DFT results

[r2SCAN] DyNi2B2C (dysprosium nickel borocarbide) (#139): room-temperature resistivity = 32.0 μΩ cm; vs experimental value: resistivity = 41.6 μΩ cm (single crystal, in the basal plane, 295 K, in-plane resistivity)
[r2SCAN] LaNiZnSn2 (#129): room-temperature resistivity = 22.0 μΩ cm
[r2SCAN] TaW7 (#229): room-temperature resistivity = 4.4 μΩ cm
[r2SCAN] Ti2Rh6B (Fm-3m): room-temperature resistivity = 18.0 μΩ cm
[r2SCAN] YRh2Si2 (I4/mmm): room-temperature resistivity = 19.0 μΩ cm
[PBEsol] Zr3P (#86): room-temperature resistivity = 200.0 μΩ cm
[PBEsol+SOC] TiW3 (#225): room-temperature resistivity = 7.5 μΩ cm
[PBEsol+SOC] 1T-silicon ditelluride: room-temperature resistivity = 64.0 μΩ cm